{"formula": "PbHgI4", "sg": "Cm", "xc": "optB86b-vdW", "formation energy [eV/atom]": -0.41}
{"formula": "Mg₂AlSi₃", "sg": "#123", "case": "wavelength: 310, thickness: 10", "xc": "DFT-r2SCAN", "C*_ab": 7, "integrated solar absorptance A_sol of an optically flat surface [%]": 19, "luminous transmittance T_lum at a film thickness of 10 nm [%]": 24, "bandwidth of hyperbolic dispersion [eV]": 0.26}
{"formula": "Rb₂CdIn₄As", "sg": "#59", "xc": "DFT-PBEsol", "formation energy [eV/atom]": -0.20}
{"formula": "delafossite CuInO2", "sg": "R-3m", "xc": "DFT-HSE06", "atomic volume [A^3/atom]": 13.7, "measured": "volume 13.60 Å³/atom (diffraction)"}
{"formula": "Ba2CdTeO6", "sg": "Fm-3m", "xc": "DFT-r2SCAN", "electron DOS mass [m0]": 0.26, "smallest principal value of the conduction-band effective mass tensor [m0]": 0.26, "electron effective mass in the heaviest direction [m0]": 0.26, "splitting between the lowest and next conduction bands at the conduction band minimum [eV]": 3.62, "valence-band DOS effective mass [m0]": 7.72, "effective hole mass m_h* along the direction of smallest mass [m0]": 2.50}
{"formula": "cubic double perovskite Ba₂YNbO₆", "xc": "DFT-HSE06", "atomic volume [A^3/atom]": 15.0, "measured": "volume 14.99 Å³/atom (diffraction)"}
{"formula": "12R-PbI₂", "xc": "DD-RSH-CAM with spin-orbit coupling", "computed E_gap [eV]": 2.59, "measured": "PbI2 (P-3m1): band gap 2.3 eV"}
{"formula": "SbTeI", "sg": "#62", "xc": "rev-vdW-DF2", "atomic volume [A^3/atom]": 35.4, "measured": "SbTeI (C2/m): volume 34.63 Å³/atom (diffraction)"}